| compound | space group | system | method | remark | result | experiment |
|---|---|---|---|---|---|---|
| osbornite (TiN) | - | - | DFT (LDA) | - | density of states within about 0.2 eV of the Fermi level 0.390 states/eV per atom; mean Fermi velocity 7.505 10⁵ m/s | - |
| TiSi₂O₆ | C222 | - | DFT-r2SCAN | - | formation energy -3.1 eV per atom | - |
| antifluorite K2O | Fm-3m | +1.6% uniaxial strain along [111], other dimensions held | DFT-PBEsol | - | energy relative to the unstrained cell 0.523 meV/atom; uniaxial stress, positive in tension 0.641 GPa | - |
| ScSr₂BiO₆ | Imm2 | - | optB86b-vdW | doubtful | electron effective mass 0.53 electron masses | - |
| LiLaZrTiO₆ | P2/m | - | DFT-PBE | - | mean distance from the Li site to its 8 nearest neighbours 2.684 Å | - |
| Sr2TiBiO6 | P4/mmm | on the lattice of Sr2TiNbO6 | DFT-PBEsol | - | density of states within about 0.2 eV of the Fermi level 0.084 states/eV per atom | - |
| MnVAsSb | P3m1 | - | DFT-PBEsol | - | magnetic moment 0.9 μB per atom | - |
| cubic SrSnO₃ | Pm3̄m | - | DFT (LDA) | - | volume 13 Å³ per atom | SrSnO3 (Pnma): volume = 13.07 Å³/atom (diffraction) |